First-principles data

[rigid-ion Morse (force field)] SnSiGe2O8 (P-1): volume = 9.7 Å³/atom
[DFT (PBEsol)] Al2InGaTe2Se2 (C2): volume = 25.8 Å³/atom
[CHGNet 0.3.0 (machine-learned potential)] L12 PdNi3 (Pm-3m): volume = 12.0 Å³/atom
[DFT (r2SCAN)] LaGe2NbO8 (I-4m2): volume = 12.7 Å³/atom
[RPBE] La2AsN (P4/mmm): volume = 25.4 Å³/atom
[DFT (PBEsol)] Rb3TaO8 (I-42m): volume = 16.5 Å³/atom [experiment: volume 16.76 Å³/atom (diffraction)]
[MACE-MPA-0 (machine-learned potential)] RbCd4As3 (P4/mmm): volume = 28.1 Å³/atom [experiment: RbCd4As3 (R-3m): volume 26.70 Å³/atom (200 K, diffraction)]
[PET-OMat-S (machine-learned potential)] NiAuAg6In4 (Cm): volume = 18.8 Å³/atom
[DFT (PBEsol)] pilsenite (Bi4Te3): volume = 33.7 Å³/atom [experiment: volume 34.22 Å³/atom (diffraction)]
[DFT (PBE)] Zn2TeS (P-4m2): volume = 24.6 Å³/atom
[DFT (PBEsol)] Mg3Sc (Imm2): volume = 22.9 Å³/atom
[DFT (PBEsol)] InGaAlSb3 (Imm2): volume = 30.8 Å³/atom
[DFT (r2SCAN)] Cs3KTl4O4 (P1): volume = 27.7 Å³/atom
[DFT (r2SCAN)] W4Mo3 (I4/mmm): volume = 15.8 Å³/atom
[PET-OMat-S (machine-learned potential)] RuAl (R-3m): volume = 13.6 Å³/atom [experiment: RuAl (Pm-3m): volume 13.39 Å³/atom (diffraction)]
[r2SCAN+D3(BJ)] HfTiSe2Te2 (Pm): volume = 26.2 Å³/atom